Computed values

[rVV10] Mn-Sn compound Mn3Sn (P63/mmc, hexagonal), at p = 6 GPa: calculated E_g = 0.00 eV
[PBEsol] Co-Al compound Co7Al (Fm-3m, cubic), +2.25% biaxial strain in (001), no Poisson relaxation: calculated E_g = 0.00 eV
[MS-B86bl] titanium chromium phosphide TiCrP (P-62m, hexagonal), +2.4% biaxial strain parallel to (0001): calculated E_g = 0.00 eV
[evGW0@r2SCAN] alpha-Hg2MoO4 (C2/c): calculated E_g = 3.06 eV
[HSE12s] Fe-Ir-Pd-Ga compound FeIrPdGa (F-43m, cubic): calculated E_g = 0.00 eV
[GW (G0W0 from r2SCAN)] copper gold aluminum telluride CuAuAl2Te4 (I-4, tetragonal), at p = 2 GPa: calculated E_g = 1.88 eV
[PBEsol+DMFT] H4Pb2CuO4I2 (P4mm, tetragonal): calculated E_g = 3.12 eV
[PBE0] InSiTe3 (C2/m, monoclinic): calculated E_g = 1.75 eV
[r2SCAN] Ca-Au-Zn-Ga compound CaAuZn2Ga (I4mm, tetragonal): calculated E_g = 0.00 eV
[LDA] platinum tantalum fluoride PtTaF6 (C2/m, monoclinic), -3.6% biaxial strain in (100), no Poisson relaxation: calculated E_g = 0.00 eV
[r2SCAN] tin silicide SnSi5 (Fmm2, orthorhombic): calculated E_g = 0.27 eV
[SCAN0] Al2Ga2PAs3 (F-43m): calculated E_g = 2.83 eV
[r2SCAN] sodium molybdenum gallium fluoride NaMoGa2F6 (Fm-3m, cubic): calculated E_g = 1.24 eV
[TPSS] Ti-Mn-Mo compound TiMn4Mo (F-43m, cubic): calculated E_g = 0.00 eV
[WC] KAg2PCl6 (R3, rhombohedral), +1% biaxial strain parallel to (0001): calculated E_g = 2.69 eV
[r2SCAN] indium tin antimonide InSn2Sb3 (Cmcm, orthorhombic): calculated E_g = 0.00 eV
[PBEsol+DMFT] SnV2S2Se4 (C2/m, monoclinic): calculated E_g = 0.00 eV
[HSE06] MgPb3TeS2Se (P1, triclinic), at p = 0.5 GPa: calculated E_g = 1.04 eV
[RS-DDH] beta-TeO2 (Pbca), -3% biaxial strain in the (001) plane: calculated E_g = 3.75 eV [experimental value: unstrained TeO2 (Pbca): optical gap = 3.7 eV (optical absorption)]
[r2SCAN] Pt-Au compound PtAu (R-3m, rhombohedral): calculated E_g = 0.00 eV [experimental value: Au0.5Pt0.5 (alloy): band gap = 0 eV (metallic, no gap)]
[OFR2] 211 MAX phase Ti2AlC: calculated E_g = 0.00 eV [experimental value: band gap = 0 eV (MAX phase, a metal, no gap)]
[rev-vdW-DF2] zirconium tin selenide ZrSnSe4 (P2/m, monoclinic): calculated E_g = 0.00 eV
[WC] Fe2Pt (P-3m1): calculated E_g = 0.00 eV
[mTASK] C7H10O5 (P21, monoclinic), at p = 1 GPa: calculated E_g = 6.13 eV
[HSE06+D3(BJ)] C2Cl4N3P (Cmcm, orthorhombic): calculated E_g = 4.85 eV
[HSE06] Au2GaS3 (Cc): calculated E_g = 0.00 eV
[r2SCAN-L] Nb-Sn compound Nb3Sn2 (P4/mbm, tetragonal): calculated E_g = 0.00 eV [experimental value: Nb3Sn2 (orthorhombic): band gap = 0 eV (a metal, no gap)]
[HISS] Rh-Co-Pt-Al compound Rh2CoPtAl4 (R-3m, rhombohedral): calculated E_g = 0.00 eV
[PBEsol+DMFT] Sc-Co-Cu compound Sc4CoCu3 (P4/mmm, tetragonal), -2.4% biaxial strain parallel to (001): calculated E_g = 0.00 eV
[BLYP] Sc-Zr-Co compound ScZr3Co8 (R3m, rhombohedral): calculated E_g = 0.00 eV
[HSE06] lutetium copper phosphide LuCu3P2 (P-3m1, trigonal): calculated E_g = 0.00 eV
[vdW-DF3-opt2] In6O3N2 (C2/m): calculated E_g = 0.00 eV